hafnium(IV) selenide (HfSe2), sheet; LDA; valence band maximum below the vacuum level: 5.9 eV
beta-platinous iodide (space group P21/c, monoclinic); RPBE (remark: doubtful: it includes the strain energy of another functional's geometry); formation enthalpy: -0.1 eV per atom; vs experimental value: PtI2 (phase not stated): formation enthalpy = -16.7 kJ/mol (298 K)
ordered Mg0.5Zn0.5O (space group R3m, rhombohedral), +3% biaxial strain in the (0001) plane ({111} of the parent cubic lattice); PBE; computed maximum gap around the Fermi energy: 1.542 eV; computed energy gap between occupied and unoccupied states: 1.542 eV; vs experimental value: Mg0.5Zn0.5O (alloy, P63mc): band gap = 4.5 eV (film)
CaCrF4 (space group I4/mcm, tetragonal); LDA; maximum atom-resolved spin moment: 3.982 μB
Fe2CoNi (space group P4/mmm); PBE (remark: without LO-TO splitting); top zone-centre optical mode: 245 cm-1
Mg2Zn(001) slab (space group C2/c, monoclinic), 12.4 Å thick film; PBEsol; DOS within ~0.2 eV of E_F: 0.358 states/eV per atom
AgCu2Sn (space group Pmn21, orthorhombic); PET-OMAD-S (machine-learned potential) (remark: without LO-TO splitting); top zone-centre optical mode: 193 cm-1
L12 PtNi3(111) slab, 8.3 Å thick film; MACE-MPA-0 (machine-learned potential); specific surface energy: 1.9 J m-2